Compound, Symmetry, Case, Method, Work function [eV], experiment
dicobalt silicide (Co₂Si), "Pnma, orthorhombic", (210) facet, r²SCAN, 4.81, -
W₄ScC₅, "P6₃/mmc, hexagonal", (10-10) facet, r²SCAN, 4.60, -
CaSi₂Se₂, "P-3m1, trigonal", (01-11) facet, r2SCAN+rVV10, 4.36, -
BaPt5, P6/mmm, (21-30) surface, r²SCAN, 3.81, -
CuPS, "Pnma, orthorhombic", (100) facet, r²SCAN, 4.39, -
dicobalt phosphide (Co₂P), "Fm-3m, cubic", "(111) facet, no spin", r²SCAN, 4.39, -
Nb2RhC, R-3m, (10-17) surface, GGA-PBEsol, 4.00, -
Sn₄Tl, "R-3m, rhombohedral", (0001) facet, r²SCAN, 3.65, -
AlTi4N3, P63/mmc, (10-10) surface, r²SCAN, 3.48, -
KBi2, Fd-3m, (111) surface, r²SCAN, 2.64, -
Au₂HfSc, "Fm-3m, cubic", (211) facet, r²SCAN, 3.71, -
SnPdMg, "R-3m, rhombohedral", (11-20) facet, r²SCAN, 4.19, -
NiDyB₄, "Pbam, orthorhombic", "(041) facet, no spin", r²SCAN, 3.94, -
SmNi2P2, I4/mmm, "(102) surface, no spin", r²SCAN, 4.13, -
platinum carbide (PtC), "Fm-3m, cubic", (110) facet, r²SCAN, 5.32, -
AlTcSc₂, "Fm-3m, cubic", (210) facet, r2SCAN+rVV10, 3.59, -
Hg₂Er, "P6/mmm, hexagonal", (10-11) facet, r²SCAN, 3.83, -
MgInGa2, P4/mmm, (110) surface, r²SCAN, 3.88, -
ordered Ba₀.₅Ca₀.₅Al₄, "P4/mmm, tetragonal", (112) facet, r²SCAN, 3.77, -
NbZr₂C₃, "P6₃/mmc, hexagonal", (10-10) facet, r²SCAN, 3.68, -
La6In2B, Fm-3m, (111) surface, r²SCAN, 3.07, -
iron disilicide (FeSi₂), "P4/mmm, tetragonal", (111) facet, r²SCAN, 4.89, "FeSi2 (Cmce): work function 4.7 eV (film, ultraviolet photoelectron spectroscopy)"
Sc6O5, C2/m, (20-1) surface, r²SCAN, 3.05, -
B2 InPd, -, (111) facet, GGA-PBEsol, 4.47, -
rhenium triboride (ReB₃), "P6₃/mmc, hexagonal", (10-11) facet, r²SCAN, 5.35, -
La4O, Pm-3m, (111) surface, r2SCAN+rVV10, 3.38, -
Mo₃Si₄, "I4/mmm, tetragonal", (112) facet, r²SCAN, 4.15, -
CdTe₃, "Im-3m, cubic", (211) facet, r2SCAN+rVV10, 4.74, -
Sn₂Rh₃Si, "P-62m, hexagonal", (10-11) facet, r²SCAN, 4.57, -
NiZnAl4, P4/mcc, "(100) surface, no spin", r²SCAN, 4.41, -
BaGe₃, "P6₃/mmc, hexagonal", (10-10) facet, r²SCAN, 2.11, -
In₃GeO₆, "Ia-3, cubic", (100) facet, r²SCAN, 4.64, -